Task: estimate the DFT (PBEsol) result for BNbSi2 (R3m, #160).
Answer: near-Fermi-level density of states (DOS, window half-width ≈ 0.2 eV) 0.409 states/eV per atom and mean Fermi velocity ⟨v_F⟩ 5.334 10⁵ m/s

In experiments on unstrained ClCs (Pm-3m), the volume is 35.04 Å³/atom (diffraction).
Q: What does PET-OMAD-S+D3(BJ) (machine-learned potential) give for α-ClCs (+0.75% equibiaxial strain in (110))?
A: The V/N is 31.9 Å^3/atom.

Q: What does MACE-MPA-0 (machine-learned potential) give for B4CoFe2Ni (Pm, #6) (+3% equibiaxial strain in (010))?
A: The V/N is 8.0 Å^3/atom.

Q: What does DFT (PBEsol) give for Hf3O8Zr (P-4m2, #115) (-0.75% equibiaxial strain in (100))?
A: The V/N is 10.8 Å^3/atom.